AlAs2Ga in #10
functional: SCAN+rVV10
calculated band gap: 0.27 eV

HfSe in #194, on the lattice of TiSe
functional: DFT-r2SCAN
calculated band gap: 0.00 eV

NiPSi in #216
functional: SOGGA11
calculated band gap: 0.00 eV

CaAlAsO in P63mc
functional: DFT-PBEsol
calculated band gap: 2.02 eV

CoIrNbRu in #47, -0.8% biaxial strain in the (001) plane
functional: r2SCAN+rVV10
calculated band gap: 0.00 eV

As2Sc3 in #166
functional: r2SCAN+D3(BJ)+SOC
calculated band gap: 0.00 eV

Ge4Se4SnTe in #160, +1.5% biaxial strain in the (0001) plane, other dimensions held
functional: DFT-HSE06
calculated band gap: 0.61 eV

Sr2TiSnO6 in I4/m
functional: DFT-HSE06
calculated band gap: 4.79 eV

CaS2Sr in #166
functional: DFT (LDA)
calculated band gap: 2.20 eV

Rb2YSbTe4 in P2/m, on the lattice of K2YSbTe4
functional: DFT-HSE06
calculated band gap: 1.73 eV

C2GeSi in #160
functional: DD-RSH-CAM
calculated band gap: 2.36 eV

AsIn4P2Sb in #160
functional: revM06
calculated band gap: 1.17 eV

In2TiZn in #123, on the lattice of ScZnIn2
functional: DFT-HSE06
calculated band gap: 0.00 eV

V2Pt3Zn in P4/mmm, -0.75% uniaxial strain along [001]
functional: DFT-PBEsol
calculated band gap: 0.00 eV

MgCrO4 in I41/amd
functional: B3LYP
calculated band gap: 3.52 eV

NaAl2BiO6 in R3
functional: HISS
calculated band gap: 2.86 eV

MgZn4SeTe4 in Imm2
functional: DFT-HSE06
calculated band gap: 2.29 eV

Al2Au2Se3Te in #5
functional: mTASK
calculated band gap: 2.19 eV

Mn7Pd in #225, -1% biaxial strain in the (001) plane
functional: DFT-PBEsol
remark: doubtful
calculated band gap: 0.00 eV

Cl in #166
functional: B3LYP
calculated band gap: 3.86 eV

GdTi2Mn3 in P4/mmm
functional: PBEsol+U
remark: not the ground state
calculated band gap: 0.00 eV

BeSTe3Zn3 in #160
functional: DFT-r2SCAN
calculated band gap: 1.12 eV

Mg2CaI6 in C2/m
functional: DSH
calculated band gap: 5.33 eV

GaN3Zr4 in #221
functional: DFT-r2SCAN
calculated band gap: 0.00 eV

I3Sc in #148, +1.5% biaxial strain in the (0001) plane
functional: r2SCAN+D3(BJ)
calculated band gap: 2.37 eV

Ca2NO3Ta in #63, on the lattice of Sr2TaNO3
functional: evGW0@PBEsol
calculated band gap: 2.07 eV

Cl2I4Rb2Zr in #12
functional: DFT-HSE06
calculated band gap: 2.93 eV

CrRh4 in I4/m, -0.5% uniaxial strain along [100]
functional: PBEsol+DMFT
calculated band gap: 0.00 eV

S3SeTe4W4 in #8
functional: HSE06+D3(BJ)
calculated band gap: 1.26 eV

Bi2Sr3 in #164
functional: TASK
calculated band gap: 1.38 eV

chalcopyrite AgInSe2 in I-42d
functional: DFT-r2SCAN
calculated band gap: 0.39 eV
expt.: band gap = 1.22 eV (single crystal, 295 K, optical absorption edge)

Ta8Al in I4/mmm, -0.5% biaxial strain in the (001) plane
functional: DFT-HSE06
calculated band gap: 0.00 eV